According to PBE, Hg_In (site 2 of 2) in ordered In0.5Ga0.25Al0.25Sb (space group P3m1, #156) (sublattice concentration 1/8) has a lattice parameter along the a axis of 4.516 Å, a lattice parameter c of 15.01 Å, a ⟨d⟩ from the doped site to its 4 NNs of 2.802 Å and a volume change per atom of -0.439 %.
At the PBE0+D3(BJ)-ATM level, ordered ZnSe0.5S0.5 (11-20) (space group P3m1, #156) (9.7 Å thick layer) shows a calculated energy gap of 3.96 eV.
At the PBE level, Mg5Zn3 (space group Amm2) shows a bulk modulus B0 of 45 GPa.
At the r2SCAN+D3(BJ)-ATM level, ordered In0.25Ga0.75Sb0.75As0.25 (space group Amm2, #38) shows a calculated energy separation between the highest filled and lowest empty states of 0.000 eV.
At the RPBE level, V_Sn^× in Li5Sn2 (space group R-3m, #166) (Sn-rich case, periodic cell with 28 atoms) (remark: doubtful: it includes the strain energy of another functional's geometry) shows a defect formation enthalpy ΔHf of 1.52 eV.
According to rVV10, a 2D form of vulcanite CuTe (2 monolayers) has a cleavage energy Ecl of 0.43 J m⁻².
At the MS2 level, MnS2 (space group Fd-3m, #227) (remark: doubtful: the average over energy may be far from the value at the Fermi level itself, and can even change the other way) shows a spin polarization around the Fermi energy of -19.32 %.
According to PBEsol, ordered In0.5Al0.5BP2 (space group Amm2, #38) has an electron effective mass m* of 0.51 m_e.
At the PBE level, Si5Ge3Sn2 (space group Imm2) (remark: doubtful: it includes the strain energy of another functional's geometry) shows a ΔHf of 0.10 eV atom⁻¹.
According to HSE06@PBE, B2NP (11-20) (space group P3m1, #156) (5.8 Å thick layer) has an IP of 5.64 eV.
At the PBE+D3(BJ) level, Ge_Ga in GaAlO3 (space group R32, #155) (doped with 12.5% germanium) shows a net spin magnetic moment per cell of 0.926 μB and a largest single-site spin moment (m_max) of 0.247 μB.
According to r2SCAN, TiGeSi (010) (space group Fdd2, #43) (10.8 Å thick layer) has a D(E) averaged from about 0.2 eV below to about 0.2 eV above EF of 0.610 states/eV per atom.
At the RPBE level, the (100) surface of KMgAs (space group P4/nmm) (9.2 Å film) shows an EA of 1.99 eV.
According to PBE, the (110) surface of B2 CoAl (space group Pm-3m) (16.2 Å film) has an electron work function of 4.86 eV.
At the SevenNet-0 (machine-learned potential) level, ordered Li3Sb0.5As0.5 (space group R-3m, #166) shows a cell volume per atom of 15.8 Å^3/atom.
At the r2SCAN level, SnGe2Si9 (space group Cm, #8) shows a ΔHf of 0.05 eV atom⁻¹.
According to PBEsol, V_Ga^× (site 1 of 2) in ordered In0.125Ga0.625Al0.25N (space group I-4m2, #119) (supercell size: 32 atoms) (remark: doubtful: the moment doesn't fit the electron count, so bands are partly filled on this k-mesh) has a net spin magnetic moment per cell of 1.789 μB and a largest single-site spin moment (m_max) of 0.373 μB.
According to PBEsol, diamond cubic Si (110) (hydrogen-terminated film, 17.4 Å thick) has an EA of 3.86 eV.
According to PBEsol, SrBaRhO4 (space group I4mm, #107) has a D(E) averaged from about 0.4 eV below to about 0.4 eV above EF of 0.528 states/eV per atom.
According to PBEsol, the (100) surface of Ga2AlNAs2 (space group Imm2) (3.7 Å film) has a γ_surf of 0.63 J m⁻².
At the HSE06 level, γ-P3N5 (100) (5.2 Å thick layer) shows an IP of 6.35 eV.
According to PET-MAD-S 1.6 (machine-learned potential), ordered InSb0.75P0.25 (space group P-43m, #215) has a G_VRH of 21.33 GPa, a modulus of elasticity (Hill average) of 55.58 GPa, a maximum phonon frequency at Γ (simulation cell) of 271.4 cm-1, an enthalpy of mixing ΔH_mix from the F-43m end members InP and InSb of 36.43 meV/atom, a ν_VRH of 0.303 and a hardness (Vickers, empirical estimate) of 3.220 GPa.
At the PBEsol level, a neutral S interstitial in Cd3S2Se (space group P3m1) (36-atom cell) shows a maximum host-atom displacement of 1.139 Å.
At the PBE+D3(BJ) level, a 2D form of ordered In0.5Ga0.5S (space group P3m1, #156) (2 monolayers) shows an average nearest-neighbour interatomic distance of 2.447 Å, a thickness d from the bottommost to the topmost atom of 12.86 Å and an average layer spacing d_avg of 7.920 Å.
According to PBE, MgSiO3 (100) (space group C2/m, #12) (18.9 Å thick layer) has an average nearest-neighbour interatomic distance of 1.717 Å, a film thickness t from the outermost nuclear positions of 18.40 Å and a min. internuclear distance of 1.605 Å.
According to PBEsol, CoAl2 (space group P-3m1) has a net magnetization of 0.16 μ_B/atom.
At the RPBE level, Ge_C in a sheet of C (sublattice concentration 1/32) shows an IP of 4.35 eV.
At the PBE level, Fe3Co2Pt (110) (space group P4/mmm, #123) (5.9 Å thick layer) shows an electron work function of 4.85 eV.
According to r2SCAN, LiPd2Sn (space group Fm-3m) has a cell volume per atom of 15.6 Å^3/atom. In experiments on LiPd2Sn (Fm-3m), the volume is 15.36 Å³/atom (diffraction).
At the PBEsol level, a (100)-oriented slab of RuO2 (thickness of about 9 Å, with substitution of the outermost O by Se) shows an average nearest-neighbour interatomic distance of 1.998 Å, a thickness d from the bottommost to the topmost atom of 10.37 Å and a nearest-neighbor distance between a substituted site and the rest of the film of 2.405 Å.
At the r2SCAN level, YAlO3 (11-20) (space group R-3c, #167) (7.9 Å thick layer) shows an IP of 6.72 eV.
At the PBEsol level, gamma-brass (Cu5Zn8) (remark: doubtful: the average over energy may be far from the value at the Fermi level itself, and can even change the other way) shows a D(E) averaged from about 0.4 eV below to about 0.4 eV above EF of 0.198 states/eV per atom.